- PbSn3O8 in Cmmm, (100) surface, 10.2 Å film: HSE06@PBE theoretical minimum direct energy gap 1.691 eV
- Li2O in Fm-3m, (111) surface, 16.0 Å film: HSE06@PBE theoretical minimum direct energy gap 4.317 eV
- tetragonal AsBaCdF in P4/nmm: PBE0@PBE theoretical minimum direct energy gap 2.351 eV
- rhombohedral Be$_{4}$CdS$_{3}$Se$_{2}$ in R3m: DFT-PBEsol theoretical minimum direct energy gap 2.058 eV
- B2NP in R3m, (11-20) surface, 8.6 Å film: HSE06@PBE theoretical minimum direct energy gap 1.828 eV
- monoclinic CdMgTe$_{4}$Zn$_{2}$(010) slab in Cm, 6.7 Å film: DFT-PBE theoretical minimum direct energy gap 1.774 eV
- Ge2STe in Cm: DFT (LDA) theoretical minimum direct energy gap 0.664 eV
- rhombohedral GaInS$_{3}$(10$\bar{1}$0) slab in R32, 7.4 Å film: HSE06@PBE theoretical minimum direct energy gap 2.247 eV; vs experiment: bulk GaInS3 (P61): band gap = 2.73 eV (imaging spectroscopic ellipsometry)
- ZnSiN2 in P3m1: HSE06@PBE theoretical minimum direct energy gap 2.248 eV
- MoO$_{3}$-II, isolated sheet, 1 layer: DFT-PBE theoretical minimum direct energy gap 2.499 eV; vs experiment: MoO3 (orthorhombic alpha-MoO3, Pnma): smallest direct gap = 3.2 eV (nanostructure, diffuse reflectance spectroscopy)
- LN-type O$_{3}$SnZn(11$\bar{2}$0) slab, 5.4 Å film: DFT (LDA) theoretical minimum direct energy gap 1.097 eV; vs experiment: bulk O3SnZn (R3c): band gap = 3.4 eV
- NiAs-type MgTe(10$\bar{1}$0) slab in P6$_{3}$/mmc, 14.7 Å film: HSEsol theoretical minimum direct energy gap 2.185 eV; vs experiment: bulk MgTe (F-43m): band gap = 3.5 eV (quoted in the Experimental column of Table 1)
- monoclinic O$_{5}$TaV(010) slab in P2$_{1}$/m, 9.3 Å film: DFT (r2SCAN) theoretical minimum direct energy gap 1.454 eV
- MgCdZn2S4 in P3m1, (11-20) surface, 7.8 Å film: HSE06@PBE theoretical minimum direct energy gap 3.522 eV
- HfSnS4 in Imma, (110) surface, 7.7 Å film: HSE06@PBE theoretical minimum direct energy gap 1.808 eV
- tetradymite-type Sb$_{2}$SeTe$_{2}$ in R$\bar{3}$m, isolated sheet, 3 layers: HSEsol theoretical minimum direct energy gap 0.420 eV; vs experiment: bulk Sb2SeTe2 (R-3m): band gap = 0.34 eV (296 K, optical transmission)
- rhombohedral Al$_{4}$C$_{2}$Si(11$\bar{2}$0) slab in R$\bar{3}$m, 3.6 Å film: DFT-PBE theoretical minimum direct energy gap 1.155 eV
- anatase-type O$_{2}$Zr(001) slab, 13.5 Å film: DFT-PBE theoretical minimum direct energy gap 3.224 eV; vs experiment: bulk O2Zr (monoclinic, P21/c): smallest direct gap = 5.3 eV (electron energy loss spectroscopy)
- trigonal F$_{6}$RbSnTl(11$\bar{2}$0) slab in P3m1, 12.4 Å film: hybrid DFT (HSE06) theoretical minimum direct energy gap 6.249 eV
- ferroelectric LiNbO$_{3}$(11$\bar{2}$0) slab, 10.3 Å film: DFT (r2SCAN) theoretical minimum direct energy gap 3.615 eV; vs experiment: bulk LiNbO3 (R3c): smallest direct gap = 4.3 eV (single crystal, 298 K, direct transition)
- monoclinic Al$_{3}$As$_{2}$P(010) slab in Cc, 6.0 Å film: SCAN theoretical minimum direct energy gap 0.400 eV
- hexagonal Ge$_{3}$Si(10$\bar{1}$0) slab in P6$_{3}$mc, 13.6 Å film, hydrogen-capped: PBE+D3(BJ) theoretical minimum direct energy gap 0.679 eV
- Al$_{2}$CTe, (11$\bar{2}$0)-oriented film, about 7 Å thick (on the ordered crystal's own axes), with S for the outermost Te: hybrid DFT (HSE06) theoretical minimum direct energy gap 1.840 eV
- monoclinic S$_{3}$Se$_{7}$Sn$_{5}$ in Cm: HSE06@PBE theoretical minimum direct energy gap 1.284 eV
- trigonal As$_{2}$GaIn$_{2}$Sb(11$\bar{2}$0) slab in P3m1, 6.6 Å film: HSEsol theoretical minimum direct energy gap 1.205 eV
- orthorhombic Rb$_{2}$S$_{3}$ in Cmc2$_{1}$: HSE06@PBE theoretical minimum direct energy gap 2.421 eV
- orthorhombic Al$_{2}$As$_{2}$GaP(100) slab in Imm2, 7.9 Å film: DFT-PBEsol theoretical minimum direct energy gap 1.509 eV
- Ge2CO2 in I-4m2, sheet, 5 layers: PBE0@PBE theoretical minimum direct energy gap 3.629 eV
- trigonal HgO$_{2}$Zn(11$\bar{2}$0) slab in P3m1, 6.8 Å film: DFT-PBEsol theoretical minimum direct energy gap 1.218 eV
- orthorhombic O$_{5}$Sn$_{2}$Zn in Cmcm: revTPSS theoretical minimum direct energy gap 1.261 eV
- ZrSSe in P-3m1, sheet, 1 layer: PBE0@PBE theoretical minimum direct energy gap 3.041 eV
- Br$_{6}$Cs$_{2}$Pt, (110)-oriented film, about 8 Å thick: WC theoretical minimum direct energy gap 1.644 eV